DFT results

SCAN run on Sc3InN4 in P21/m, (010) surface, 8.1 Å film finished: EA = 3.00 eV
GGA-PBEsol run on copper, (311) surface plane, film 10.7 angstroms in thickness finished: work function φ = 4.57 eV [measured: work function 4.42 eV ((311) face)]
GGA-PBE run on L12 trinickel silicide, (111) surface plane, film 4.0 angstroms in thickness finished: electronic DOS in a window of about ±0.2 eV centered on the Fermi energy = 1.139 states/eV per atom
SevenNet-l3i5 (machine-learned potential) run on LiRuSn4 in I4/mcm, neutral Li-on-Ru antisite, 24 atoms per supercell, pure elements as reference finished: formation energy = 0.62 eV
GGA-PBE run on FeNi2C in Cc finished: electronic DOS in a window of about ±0.4 eV centered on the Fermi energy = 0.687 states/eV per atom, spin polarization around the Fermi energy = -34.78 %, maximum site-projected spin moment = 2.183 μB
EAM (force field) run on Pt2Ni2Pd in Cm finished: transverse acoustic velocity vT in polycrystalline form = 1.918 km s⁻¹, θD from elastic constants = 273.0 K
r2SCAN+rVV10 run on Bi2Sb2STe5 in P1, neutral Te vacancy (site 5 of 5), 30-atom cell finished: theoretical largest energy gap near the Fermi level = 0.347 eV, theoretical energy separation between the highest filled and lowest empty states = 0.347 eV
HSEsol run on Bi2Te2Se, neutral Bi-on-Se antisite in a sheet, 35-site supercell finished: theoretical largest energy gap near the Fermi level = 0.555 eV, theoretical energy separation between the highest filled and lowest empty states = 0.176 eV, net spin magnetic moment per cell = 1 μB, maximum site-projected spin moment = 0.291 μB
PET-OMat-S (machine-learned potential) run on TaWCo4 in P-6m2 finished: compression modulus = 224 GPa
r2SCAN meta-GGA run on parascandolaite (potassium magnesium fluoride), Cs incorporated on the K sublattice, 1/7 substitution finished: lattice parameter along the a axis = 4.003 Å, average nearest-neighbor distance at the 12-coordinate dopant site = 2.904 Å, relative change in volume per atom = 2.475 %
GGA-PBEsol run on NaCl-type scandium monosulfide, Br incorporated on the S sublattice, 1/16 substitution finished: substitution energy = 2.02 eV
LDA+U run on NiTiO2Br2 in Pmm2 (remark: doubtful) finished: directional harmonic mean hole mass ⟨1/mh*⟩⁻¹ = 0.784 m₀
GGA-PBE run on Ni2Cu5 in C2/m, (100) surface, 12.3 Å film finished: work function φ = 4.37 eV
rigid-ion Morse (force field) run on rutile tin dioxide, (110) surface plane, film 13.5 angstroms in thickness finished: surface energy per unit area = 1.90 J/m^2
GGA-PBEsol run on Lu3GaO6 in R-3 finished: directional harmonic mean hole mass ⟨1/mh*⟩⁻¹ = 1.947 m₀, Voigt–Reuss–Hill shear modulus = 68.92 GPa, Hill-averaged Young's modulus = 181.9 GPa, elastic modulus C11 = 282.9 GPa, elastic modulus C12 = 109.9 GPa, elastic modulus C13 = 128.5 GPa
GGA-PBEsol run on ordered W0.6Mo0.4 in Fmmm, (010) surface plane, film 4.5 angstroms in thickness finished: mean nearest-neighbor separation = 2.573 Å, slab thickness d between the centres of the outermost atoms = 2.139 Å, shortest interatomic distance d_min = 2.509 Å
GGA-PBEsol run on In2Ga2P3As in Pmm2, neutral In vacancy (next to 2 As and 2 P), 32 atoms per supercell, pure elements as reference finished: formation energy = 3.21 eV
PBE0@PBE run on Sr3P4 in Fdd2, (010) surface plane, film 8.6 angstroms in thickness finished: EA = 1.51 eV
HSE06 hybrid DFT run on zinc germanium nitride in R3m finished: theoretical bandgap = 0.27 eV [measured: ZnGeN2 (Pna21): band gap 3.42 eV (powder)]
WC run on TaTiB4 in P6/mmm, neutral Ti vacancy, 24-site supercell finished: electronic DOS in a window of about ±0.4 eV centered on the Fermi energy = 0.158 states/eV per atom
r2SCAN meta-GGA run on TiGeO4 in Cmmm finished: static dielectric constant ε0 = 56.1
GGA-PBE run on Zr2CN in P4/mmm finished: ρ_calc = 6.878 g cm⁻³, mean nearest-neighbor separation = 2.324 Å, mean separation ⟨d⟩ between nitrogen and its 6 closest neighbors = 2.326 Å, mean separation ⟨d⟩ between carbon and its 6 closest neighbors = 2.326 Å
DFT-LDA run on ZrCl3 in P63/mcm, Ti substituting for Zr, 25% Ti (remark: doubtful) finished: electronic DOS in a window of about ±0.4 eV centered on the Fermi energy = 0.321 states/eV per atom, spin polarization around the Fermi energy = 36.83 %, net spin magnetic moment per cell = 0.664 μB, maximum site-projected spin moment = 0.543 μB
HSE06+D3(BJ) run on delta-gallium selenide, two-dimensional (2D) nanosheet, number of layers: 2 finished: VBM depth below vacuum = 5.94 eV [measured: GaSe (phase not stated): ionisation energy 5.4 eV]
revPBE+D3(BJ) run on SnO, In substituting for Sn in a sheet, 12.5% In (remark: doubtful: the average over energy may be far from the value at the Fermi level itself, and can even change the other way) finished: electronic DOS in a window of about ±0.4 eV centered on the Fermi energy = 0.180 states/eV per atom
GGA-PBE run on WMo2 in C2/m finished: electronic DOS in a window of about ±0.4 eV centered on the Fermi energy = 0.576 states/eV per atom
DFT-LDA run on KMo3S3 in P63/m, (0001) surface, 6.6 Å film finished: work function φ = 4.29 eV
rev-vdW-DF2 run on ordered GeS0.5Se0.5 in Pmc2_1, two-dimensional (2D) nanosheet, number of layers: 3 (remark: doubtful) finished: VBM depth below vacuum = 4.62 eV [measured: GeS0.5Se0.5 (alloy, Pnma): ionisation energy 5.6 eV (XPS)]
r2SCAN meta-GGA run on ordered Mg0.5Cd0.5Se in R3m, (11-20) surface plane, film 8.6 angstroms in thickness finished: EA = 3.81 eV
PBE+D3(BJ) run on K4Sb3 in Cmcm (remark: doubtful: it includes the strain energy of another functional's geometry) finished: formation energy from the elements = -0.41 eV per atom
GGA-PBEsol run on CdZn3S3Se in Pm, As substituting for Se, under +1% of biaxial strain in the (001) plane (on the ordered crystal's own axes), 1 in 4 finished: lattice parameter along the a axis = 6.501 Å, b-axis lattice constant = 3.942 Å, lattice parameter c = 6.730 Å, average nearest-neighbor distance at the 4-coordinate dopant site = 2.415 Å, relative change in volume per atom = 0.002 %
r2SCAN meta-GGA run on RbInTe2 in I4/mcm, (101) surface plane, film 8.5 angstroms in thickness finished: theoretical minimum direct band gap = 1.872 eV